First-principles data

Nb-Pd-Al compound NbPdAl (#194) by SevenNet-0 (machine-learned potential) → mean atomic volume 16 A^3/atom
lead iridium oxide (Pb₂IrO₃) (#71) by DFT (PBEsol) → mean atomic volume 16 A^3/atom
Hf-Pt-Pd compound Hf₄PtPd (#123) by DFT (r2SCAN) → mean atomic volume 19 A^3/atom
yttrium oxyselenide (#164), -3% strain applied along the [112̄0] axis by DFT (r2SCAN) → mean atomic volume 17 A^3/atom
Ca3SrNb2O9 (P-3m1) by DFT (PBEsol) → mean atomic volume 15 A^3/atom
SiSn (#166) by HSE03 → mean atomic volume 27 A^3/atom
Ru-Ga compound Ru₃Ga (#225) by SevenNet-l3i5 (machine-learned potential) → mean atomic volume 14 A^3/atom
Ag₂ZnSiO₄ (#7) by hybrid DFT (HSE06) → mean atomic volume 13 A^3/atom; vs lab value: volume = 12.98 Å³/atom (diffraction)
W-Ni-Au compound WNi₂Au (#123) by DFT (LDA) → mean atomic volume 13 A^3/atom
Sb₂Ge₂O₇ (#12), 12 GPa by DFT (r2SCAN) → mean atomic volume 11 A^3/atom
infinite-layer SrCuO₂ by SOGGA → mean atomic volume 13 A^3/atom
Cu2HgSnS4 (I-42m), -2.4% uniaxial strain along [100] by optPBE-vdW → mean atomic volume 22 A^3/atom